formula; space group; case; experiment; functional; remark; result
monoclinic SnPt3S3Se5; No. 6; (001)-plane biaxial strain: +2%; -; HSE06+D3(BJ); -; calculated smallest direct gap 1.063 eV
tetragonal WNi8; No. 139; -; -; BEEF-vdW; -; calculated energy band gap 0.00 eV
monoclinic Pd2GaS3; No. 8; -; -; MACE-MPA-0 (machine-learned potential); without LO-TO splitting; maximum zone-center phonon frequency (no LO-TO splitting) 379 cm-1
AgSbGa2S5; -; sheet, +2% biaxial strain in its plane; -; r²SCAN; -; "average nearest-neighbor distance ⟨d_NN⟩ 2.396 Å; vertical height h between the lowest and highest atoms 12.44 Å; shortest center-to-vertex distance in the Sb coordination polyhedron 2.705 Å; d_max from Sb to its first coordination shell 2.816 Å"
monoclinic Ge3As2Sb; No. 12; (001)-plane biaxial strain: +1.5%; -; LDA; doubtful: the gap is so narrow that the bands may be crossed or inverted; calculated energy band gap 0.13 eV
monoclinic Sn2Cr3Te8; No. 12; -; -; WC; -; "N(E) within ~0.4 eV of E_F 0.442 states/eV per atom; spin polarization near the Fermi level 20.53 %; largest local spin magnetic moment μ_spin 3.162 Bohr magnetons"
SrV2MoO8; C2/m; -; -; MACE-MPA-0 (machine-learned potential); -; mean atomic volume 15.8 A^3/atom
trigonal SnAu2InBi; No. 156; -; -; PBEsol; -; mean atomic volume 27.4 A^3/atom
rhombohedral Sb8Se9; No. 166; ε_biax = +2% in the (0001) plane, all other strains zero; -; r²SCAN+D3(BJ); -; "average nearest-neighbor distance ⟨d_NN⟩ 2.859 Å; shortest center-to-vertex distance in the Se coordination polyhedron 2.811 Å; d_max from Se to its first coordination shell 3.024 Å"
orthorhombic Mn3Cu; No. 59; -1.5% [001] uniaxial strain; -; PBEsol; doubtful; magnetic moment 0.21 μ_B/atom
ordered GaTe0.25Se0.25S0.5; -; nanosheet, +1.5% uniaxial strain along the shortest lattice vector; -; MS2; -; hole conductivity effective mass (directional harmonic mean) 0.236 m0
D019 MoIr3; -; -1.5% [1-100] uniaxial strain; unstrained MoIr3 (P63/mmc): volume = 14.29 Å³/atom (diffraction); r²SCAN-L; -; mean atomic volume 14.6 A^3/atom
NiCu5Sn2; Pmm2; on the lattice of AgCu5Sn2; -; PBEsol; -; N(E) within ~0.2 eV of E_F 0.381 states/eV per atom
rock-salt CdO; -; (001)-plane biaxial strain: +1%; unstrained CdO (Fm-3m): band gap = 0.8 eV; PBEsol; -; calculated energy band gap 0.00 eV
tetragonal Mg4CuGa; No. 97; at 8 GPa; -; HSE06; -; calculated energy band gap 0.00 eV
rhombohedral RbYIn2Br6; No. 146; (10-10)-plane biaxial strain: -0.8%; -; r²SCAN; -; calculated energy band gap 3.59 eV